1. GaAsP2, 2D sheet, uniaxial Δa/a0 = +0.75%, with a the shortest lattice vector: PBEsol calculated lowest direct band-gap energy E_dir 0.352 eV
2. anti-Ruddlesden-Popper Ba4Sb2O (space group I4/mmm), [110] axis strained uniaxially by +3%: PBE0@PBE calculated lowest direct band-gap energy E_dir 1.877 eV
3. orthorhombic caesium germanium iodide (space group Pnma): LDA calculated lowest direct band-gap energy E_dir 2.224 eV; vs experimental value: CsGeI3 (R3m): band gap = 1.51 eV (20 K, band-edge photoluminescence peak)
4. SiS2-type beryllium dichloride, [001] axis strained uniaxially by +3%: PBE0@PBE calculated lowest direct band-gap energy E_dir 8.786 eV